Within DFT (PBE), AlHf2VO8 (I-4) is found to have a lattice parameter a of 4.889 angstrom and a c lattice constant of 10.45 angstrom.
Ru substituting for Co in Co (Fm-3m) (3.7% Ru) was studied in DFT (PBE), where its lattice parameter a equals 3.540 angstrom, its average distance from the dopant site to its 12 nearest neighbors equals 2.535 angstrom and its change in average atomic volume equals 1.669 %.
Experiment gives Co2FeSi (Fm-3m) a = 5.647 Å (L2_1 full-Heusler). Within DFT (PBEsol), Co2FeSi (Fm-3m) is found to have a lattice parameter a of 5.548 angstrom.
Cl substituting for S in marcasite FeS2 (Pnnm) (under +2% of biaxial strain in the (001) plane, 1 in 16) was studied in DFT (PBE), where its lattice parameter a equals 4.525 angstrom, its lattice constant b equals 5.519 angstrom, its c lattice constant equals 3.377 angstrom, its average distance from the dopant site to its 4 nearest neighbors equals 2.399 angstrom and its change in average atomic volume equals 0.576 %.
Hg substituting for Al in In2GaAlO6 (R3) (1 in 4) was studied in DFT (PBE), where its lattice parameter a equals 5.338 angstrom, its c lattice constant equals 14.15 angstrom, its average distance from the dopant site to its 6 nearest neighbors equals 2.306 angstrom and its change in average atomic volume equals 5.450 %.
In experiments on C (hexagonal diamond (lonsdaleite, 2H), P63/mmc), the density is 3.52 g/cm³ (theoretical density from lattice constants). C (R3̄m) was studied in rev-vdW-DF2, where its lattice parameter a equals 2.466 angstrom, its c lattice constant equals 20.35 angstrom, its mass density equals 2.234 g/cc, its mean nearest-neighbour distance equals 1.424 angstrom and its mean spacing of neighbouring layers equals 3.392 angstrom.
Pb replacing Ni (site 1 of 2) in MnNi₂O₆Ti (R3) (substituted fraction x = 1/8) was studied in DFT (PBEsol), where its lattice parameter a equals 4.984 angstrom, its c lattice constant equals 13.70 angstrom, its average distance from the dopant site to its 6 nearest neighbors equals 2.323 angstrom and its change in average atomic volume equals 4.639 %.
Sb substituting for Sn in BeSnAs2 (R3m) (1 in 7) was studied in DFT (PBE), where its lattice parameter a equals 4.006 angstrom, its c lattice constant equals 19.90 angstrom, its average distance from the dopant site to its 4 nearest neighbors equals 2.681 angstrom and its change in average atomic volume equals 0.485 %.
AlO₇ScSi₂ (C2) was studied in r2SCAN meta-GGA, where its lattice parameter a equals 6.313 angstrom, its lattice constant b equals 8.125 angstrom, its c lattice constant equals 4.583 angstrom, its mass density equals 3.469 g/cc, its mean nearest-neighbour distance equals 1.690 angstrom and its mean Al–neighbor distance (6 nearest neighbors) equals 1.925 angstrom.
A 2D sheet of ordered Sn₀.₅Ge₀.₅Se was studied in DFT (PBEsol), where its lattice parameter a equals 4.069 angstrom, its lattice constant b equals 4.241 angstrom, its mean nearest-neighbour distance equals 2.602 angstrom, its thickness between the outermost atoms equals 2.677 angstrom and its mean Se–neighbor distance (3 nearest neighbors) equals 2.708 angstrom.
Within DFT (PBEsol), Al replacing Ga in Ga₂Y (P6/mmm) (substituted fraction x = 1/16) is found to have a lattice parameter a of 4.200 angstrom, a c lattice constant of 4.007 angstrom, an average distance from the dopant site to its 3 nearest neighbors of 2.431 angstrom and a change in average atomic volume of 0.235 %.
Within DFT (PBEsol), FeCoPt2 (Pmmm) is found to have a lattice parameter a of 2.674 angstrom, a lattice constant b of 3.685 angstrom, a c lattice constant of 5.355 angstrom, a mass density of 15.89 g/cc, a mean nearest-neighbour distance of 2.637 angstrom and a minimum interatomic distance of 2.634 angstrom.